{"formula": "monoclinic Bi5Mg7", "sg": "C2/m", "xc": "r²SCAN+rVV10", "reflectance (450 nm) [%]": 49, "reflectance (550 nm) [%]": 43, "reflectance (633 nm) [%]": 39, "reflectance (650 nm) [%]": 39}
{"formula": "tetragonal Sr8As5H", "sg": "I-4", "xc": "r²SCAN+rVV10", "electrons per atom (filled shells, As 4s)": 1.8, "band centre from the valence band top (filled shells, As 4s) [eV]": -9.16, "electrons per atom (filled shells, As 4p)": 5.0, "band centre from the valence band top (filled shells, As 4p) [eV]": -1.10, "electrons per atom (filled shells, H 1s)": 1.6, "band centre from the valence band top (filled shells, H 1s) [eV]": -3.01}
{"formula": "tetragonal TaRb2CsPo4", "sg": "I-42m", "xc": "r²SCAN+rVV10", "nearest neighbours (Ta–Po) [Å]": 2.71, "nearest neighbours (Rb–Po) [Å]": 3.63, "nearest neighbours (Cs–Po) [Å]": 3.77}
{"formula": "orthorhombic ordered Hg0.5Cd0.5Te", "sg": "Pbcn", "xc": "r²SCAN+rVV10", "electrons per atom (filled shells, Hg 5d)": 9.9, "band centre from the valence band top (filled shells, Hg 5d) [eV]": -6.74, "electrons per atom (filled shells, Cd 4d)": 10, "band centre from the valence band top (filled shells, Cd 4d) [eV]": -8.16, "electrons per atom (filled shells, Te 5s)": 1.9, "band centre from the valence band top (filled shells, Te 5s) [eV]": -10.60}
{"formula": "tetragonal Rh4ScGe6", "sg": "I-42m", "xc": "r²SCAN", "mean Bader basin volume (Sc) [Å³]": 11.9, "mean Bader basin volume (Rh) [Å³]": 18.2, "mean Bader basin volume (Ge) [Å³]": 17.2}
{"formula": "Cs2PdICl3", "sg": "Amm2", "xc": "r²SCAN+rVV10", "electrons per atom (filled shells, Cl 3p)": 5.6, "band centre from the valence band top (filled shells, Cl 3p) [eV]": -2.42}
{"formula": "monoclinic InCrB2F8", "sg": "C2/m", "xc": "HSE", "calculated least direct gap [eV]": 1.19}
{"formula": "monoclinic GaCoLa2", "sg": "P2_1/m", "xc": "r²SCAN", "resistivity times mean free path along worst axis [×10⁻¹⁶ Ω m²]": 41.9}
{"formula": "La2Te5O13", "sg": "P-1", "xc": "r²SCAN+rVV10", "mean electron effective mass [electron masses]": 2.10}
{"formula": "orthorhombic BiYbSr2Li3Sb2", "sg": "Amm2", "xc": "r²SCAN+rVV10", "volume [Å³ per atom]": 27.1}
{"formula": "monoclinic InPS4", "sg": "C2/m", "xc": "HSE", "calculated least direct gap [eV]": 2.54, "calculated band gap with spin-orbit coupling [eV]": 2.32, "experimental value": "InPS4 (I-4): band gap 3.44 eV"}
{"formula": "monoclinic C6H6CoN8O4", "sg": "C2/c", "xc": "r²SCAN+rVV10", "effective density of valence states at 300 K [per cm³]": 1.4e+21, "distance to the next valence band of its spin [eV]": 0.00, "distance to the valence top of the other spin [eV]": 0.65}
{"formula": "tetragonal PtNb4Ta5", "sg": "P4/mmm", "xc": "r²SCAN", "formation energy [eV per atom]": -0.14}
{"formula": "N3S3F3", "sg": "R-3", "xc": "r²SCAN+rVV10", "distance to the next valence band [eV]": 0.00}
{"formula": "Sr3Al2As4", "sg": "Pnnm", "xc": "HSE", "calculated band gap [eV]": 1.30}
{"formula": "CsPbMoF6", "sg": "Imma", "xc": "r²SCAN+U", "mean electron effective mass [electron masses]": 0.91}
{"formula": "HfIr2", "sg": "I41/amd", "xc": "r²SCAN", "states at Fermi level with spin-orbit coupling [per eV per atom]": 0.64, "cohesive energy with spin-orbit coupling [eV/atom]": 7.18}
{"formula": "CuAu-ordered In0.5Ga0.5P", "sg": "P-4m2", "xc": "r²SCAN", "bulk modulus [GPa]": 77}
{"formula": "Rb6Te2O9", "sg": "C2/c", "xc": "r²SCAN", "r2SCAN gap without the coupling [eV]": 1.56}
{"formula": "orthorhombic SnIn2Rh2NiLa3", "sg": "Amm2", "xc": "r²SCAN", "electrons per atom (filled shells, Sn 5s)": 1.3, "band centre from the Fermi level (filled shells, Sn 5s) [eV]": -7.60, "electrons per atom (filled shells, Sn 5p)": 2.8, "band centre from the Fermi level (filled shells, Sn 5p) [eV]": -2.66}
{"formula": "monoclinic Rh3Co3W2", "sg": "Pm", "xc": "r²SCAN", "states at the Fermi level per eV per atom of its element (W 5d)": 0.40, "states at the Fermi level per eV per atom of its element (Co 3d)": 0.58, "states at the Fermi level per eV per atom of its element (Rh 4d)": 0.43}
{"formula": "rhombohedral InScTl2O6", "sg": "R3", "xc": "HSE", "calculated band gap [eV]": 2.10}
{"formula": "triclinic Mn8MoNb3", "sg": "P1", "xc": "r²SCAN", "elastic constant (C45) [GPa]": -0.9, "elastic constant (C46) [GPa]": -2.9, "elastic constant (C56) [GPa]": -2.0}
{"formula": "rhombohedral ThIn2HgI6", "sg": "R3", "xc": "r²SCAN+rVV10", "volume [Å³ per atom]": 46.9}
{"formula": "monoclinic C10H13BrN2O4", "sg": "P2_1", "xc": "r²SCAN+rVV10", "nearest neighbours (H–N) [Å]": 1.03, "nearest neighbours (C–H) [Å]": 1.08, "nearest neighbours (C–O) [Å]": 1.21, "nearest neighbours (O–N) [Å]": 1.23, "nearest neighbours (C–C) [Å]": 1.38, "nearest neighbours (H–Br) [Å]": 2.31}
{"formula": "tetragonal Zn4Pt15Mn", "sg": "P4/mmm", "xc": "r²SCAN", "volume [Å³ per atom]": 14.8}
{"formula": "monoclinic GaLa3O", "sg": "C2/m", "xc": "r²SCAN+rVV10", "shear modulus [GPa]": 22.0, "Young's modulus [GPa]": 55.2, "Poisson ratio": 0.25, "density [g/cm³]": 5.75, "hydrostatic bulk modulus [GPa]": 34.9, "universal anisotropy index": 0.90}
{"formula": "tetragonal InMn2AgSe4", "sg": "I-42m", "xc": "r²SCAN", "Neel temperature [K]": 177, "mean field temperature [K]": 271, "Curie Weiss temperature [K]": -291, "magnon bandwidth [meV]": 29, "fastest magnon speed [km/s]": 14, "slowest magnon speed [km/s]": 7.5}
{"formula": "Pt3RhTe8", "sg": "R-3m", "xc": "r²SCAN+rVV10", "field gradient Vzz (Rh) [×10²¹ V/m²]": 4.23, "field gradient's asymmetry (Rh)": 0.00}
{"formula": "Zr7Ru3", "sg": "P63mc", "xc": "r²SCAN", "interband ε2 (3 eV)": 19, "interband ε2 (5 eV)": 9.1}
{"formula": "TlRu(PO4)2", "sg": "R-3", "xc": "r²SCAN", "electrons per atom (filled shells, P 3p)": 1.1, "band centre from the valence band top (filled shells, P 3p) [eV]": -5.59, "electrons per atom (filled shells, O 2p)": 4.9, "band centre from the valence band top (filled shells, O 2p) [eV]": -3.52}
{"formula": "tetragonal Pt2RuPa", "sg": "P4/mmm", "xc": "r²SCAN", "formation energy [eV per atom]": -0.93}